First-principles data

According to r2SCAN, HgZnAl$_{6}$ (P4/mmm, tetragonal) (under biaxial strain of -2.4% in the (110) plane) has a mean atomic volume of 16.3 Å3/atom. At the PBEsol level, BeY$_{2}$As$_{2}$Te (P$\bar{6}$m2, hexagonal) shows a mean atomic volume of 28.7 Å3/atom. At the GFN1-xTB (tight binding) level, SiGe (I$\bar{4}$m2, tetragonal) shows a mean atomic volume of 17.9 Å3/atom. According to PBEsol, W$_{3}$Ti$_{4}$MoSi$_{8}$ (Pm, monoclinic) has a mean atomic volume of 14.2 Å3/atom. According to MACE-MPA-0 (machine-learned potential), L10-ordered MnGa (under biaxial strain of +1% in the (001) plane) has a mean atomic volume of 13.9 Å3/atom. According to GFN1-xTB (tight binding), AgCuCl$_{2}$ (R3m, rhombohedral) (external pressure of 6 GPa) has a mean atomic volume of 20.7 Å3/atom. At the PBE+U level, Mn2Bi3O7 (Cmc21) shows a mean atomic volume of 14.5 Å3/atom. According to PET-OMat-S (machine-learned potential), trigonal Mg$_{3}$Sb$_{2}$ (+0.8% uniaxial deformation along [0001]) has a mean atomic volume of 26.7 Å3/atom. When unstrained Mg3Sb2 (P-3m1) is measured, the volume is 26.18 Å³/atom (diffraction). According to r2SCAN, RbLuAsI (R3m, rhombohedral) (external pressure of 4 GPa) has a mean atomic volume of 30.7 Å3/atom. According to PBE, PtMg$_{2}$ (Fm$\bar{3}$m, cubic) has a mean atomic volume of 20.6 Å3/atom. At the PET-OMat-S (machine-learned potential) level, Ta$_{8}$Nb$_{2}$C$_{5}$ (C2/m, monoclinic) (+4.5% uniaxial deformation along [100]) shows a mean atomic volume of 14.2 Å3/atom. According to LDA, PbTiS$_{3}$ (R3m, rhombohedral) has a mean atomic volume of 20.4 Å3/atom. At the PBEsol level, Sr$_{2}$HfSnO$_{6}$ (P4/m, tetragonal) shows a mean atomic volume of 13.4 Å3/atom. According to PBE, K$_{2}$AgLuCl$_{6}$ (Fm$\bar{3}$m, cubic) has a mean atomic volume of 29.6 Å3/atom. According to PBEsol, Nb$_{5}$As$_{6}$ (P6$_{3}$/mcm, hexagonal) has a mean atomic volume of 18.2 Å3/atom. According to PBEsol, ZrTaNb$_{2}$N$_{4}$ (Pmm2, orthorhombic) (under biaxial strain of +1.2% in the (001) plane) has a mean atomic volume of 10.9 Å3/atom.